DFT results

DFT (PBEsol) predicts that Al$_{5}$CoRh$_{4}$ (No. 123) has a cell volume per atom of 12.8 Å³/atom.
r2SCAN+rVV10 predicts that an iron-for-manganese substitution ($\mathrm{Fe_{Mn}}$) in ordered Zr$_{0.5}$Ti$_{1.5}$Mn (No. 123) (1 out of 8) has a ΔE$_{sub}$ of -0.23 eV.
AM05 gives a neutral arsenic-site vacancy ($\mathrm{V_{As}}$) (site 2 of 2) in ordered NbAs$_{0.5}$P$_{0.5}$ (No. 5) (supercell size: 36 atoms) a calculated energy of the lowest unoccupied state relative to the highest occupied state of 0.000 eV.
r2SCAN meta-GGA gives wolframite-type MoMgO$_{4}$ a cell volume per atom of 10.9 Å³/atom. Experimentally, MoMgO4 (C2/m) has a volume of 13.23 Å³/atom (293 K, diffraction).
BLYP+D3 predicts that the (010) surface of Ba2Ag2Sn (C2/c) (12.6 Å film) (remark: doubtful: it includes the strain energy of another functional's geometry) has a γ$_{surf}$ of 1.05 J/m².
r2SCAN meta-GGA predicts that the (010) surface of CdSiN$_{2}$ (No. 33) (film thickness 16.7 Å) has an EA of 3.89 eV.
DFT (PBEsol) gives an indium-for-gold substitution ($\mathrm{In_{Au}}$) in ZnCu$_{2}$Au (No. 139) (1 out of 8) an average DOS within approximately ±0.4 eV of the Fermi level of 0.300 states/eV per atom.
r2SCAN meta-GGA predicts that V2Co3Ni (C2) (remark: doubtful) has a formation energy from the elements of -0.06 eV per atom.
PBEsol+DMFT predicts that GaPdO$_{2}$ (No. 166) has a largest screened d-shell local moment in the paramagnetic phase of 0.090 Bohr magnetons, a maximum instantaneous local moment of a d shell of 0.884 Bohr magnetons and a mass enhancement m*/m of 1.286.
HISS predicts that a (001) film of Al$_{8}$Rh$_{2}$Fe (ca. 11 Å thick, in the ordered crystal's own setting, outermost Al sites occupied by Ga) (remark: doubtful) has a work function of 4.55 eV.
HSE06 hybrid DFT predicts that a (110) film of ZnAgAu$_{2}$ (thickness t ≈ 10 Å) (remark: doubtful) has a work function of 4.47 eV.
HSE12s gives NbTiSi$_{2}$As$_{2}$ (No. 99) an average DOS within approximately ±0.4 eV of the Fermi level of 0.244 states/eV per atom.
DFT (PBEsol) predicts that the (010) surface of Zn$_{5}$AuCa$_{6}$ (No. 65) (film thickness 15.3 Å) has a γ$_{surf}$ of 0.77 J/m².
PBEsol+DMFT gives ordered Ta$_{0.5}$Nb$_{0.5}$C (No. 141) a largest screened d-shell local moment in the paramagnetic phase of 0.031 Bohr magnetons, a maximum instantaneous local moment of a d shell of 1.651 Bohr magnetons and a mass enhancement m*/m of 1.034.
HSE06 hybrid DFT gives a neutral Pt vacancy (site 3 of 4) in YZr2Pt9 (P4/mmm) (24-atom cell) an average DOS within approximately ±0.4 eV of the Fermi level of 0.264 states/eV per atom.
r2SCAN meta-GGA gives the (100) surface of CoRhSrSi$_{2}$ (No. 119) (film thickness 6.0 Å) (remark: doubtful) an average DOS within approximately ±0.2 eV of the Fermi level of 0.599 states/eV per atom.
r2SCAN meta-GGA predicts that the (101) surface of InRu$_{4}$Sc$_{5}$ (No. 123) (film thickness 12.6 Å) has a γ$_{surf}$ of 2.07 J/m².
DFT (PBEsol) gives the (010) surface of InCuAg$_{4}$ (No. 38) (film thickness 4.4 Å) a work function of 4.34 eV.
r2SCAN meta-GGA predicts that a gallium-for-zinc substitution ($\mathrm{Ga_{Zn}}$) in ZnCuBa$_{2}$O$_{4}$ (No. 123) (1 out of 4) (remark: doubtful: it includes the strain energy of another functional's geometry) has a ΔE$_{sub}$ of 0.35 eV.
DFT (PBEsol) gives Cr$_{3}$Si$_{4}$ (No. 139) a cell volume per atom of 11.6 Å³/atom.
HSE06 hybrid DFT predicts that a neutral indium antisite on the aluminum site ($\mathrm{In_{Al}}$) in AlGaInN$_{3}$ (No. 186) (supercell size: 48 atoms) has a calculated maximum gap around the Fermi energy of 2.059 eV and a calculated energy of the lowest unoccupied state relative to the highest occupied state of 2.059 eV.
r2SCAN meta-GGA predicts that CuNi (No. 166) has an average DOS within approximately ±0.4 eV of the Fermi level of 0.796 states/eV per atom, a spin polarization ratio near the Fermi energy of -61.24 % and a largest single-site spin moment (m$_{max}$) of 0.688 Bohr magnetons.
DFT (PBEsol) gives BiCa (No. 194) a formation energy from the elements of -0.80 eV per atom.
HSE12 gives V2MoMn (Pmma) a cell volume per atom of 12.8 Å³/atom.
DFT-LDA gives an iron-for-silver substitution ($\mathrm{Fe_{Ag}}$) in AlAgS$_{2}$ (No. 156) (1 out of 9) (remark: doubtful: it includes the strain energy of another functional's geometry) a ΔE$_{sub}$ of 1.67 eV.
DFT (PBEsol) gives an aluminum-for-copper substitution ($\mathrm{Al_{Cu}}$) in CuPt$_{7}$ (No. 225) (1 out of 4) (remark: doubtful) a ΔE$_{sub}$ of -2.45 eV.
r2SCAN meta-GGA gives Zr2NiPt (Pmc21) a ρ$_{calc}$ of 10.09 g/cm^3, an avg. NN distance r$_{NN}$ of 2.694 Å, a lattice parameter a of 4.226 Å, a b lattice parameter of 5.335 Å, a unit-cell parameter c of 6.371 Å and a mean Ni–neighbor distance (11 nearest neighbors) of 2.864 Å.
r2SCAN meta-GGA predicts that GaMnNi$_{2}$ (No. 139) has a magnetization M of 1.10 μ_B/atom. When GaMnNi2 (Fm-3m) is measured, the saturation moment per atom is 1.04 μB.
HSE06 hybrid DFT predicts that a neutral V-on-Ru antisite in V2MoRu (P4/mmm) (32-atom cell) has an average DOS within approximately ±0.4 eV of the Fermi level of 0.398 states/eV per atom.
r2SCAN meta-GGA predicts that Ni$_{2}$CaSr$_{7}$S$_{12}$ (No. 155) has a formation energy from the elements of -1.76 eV per atom.
DFT-LDA gives the (10-11) surface of Pd$_{3}$S$_{2}$ (No. 155) (film thickness 8.7 Å) an average DOS within approximately ±0.2 eV of the Fermi level of 0.451 states/eV per atom.
DFT (PBEsol) predicts that the (10-11) surface of In$_{6}$Cu$_{7}$ (No. 166) (film thickness 4.4 Å) has a work function of 4.27 eV.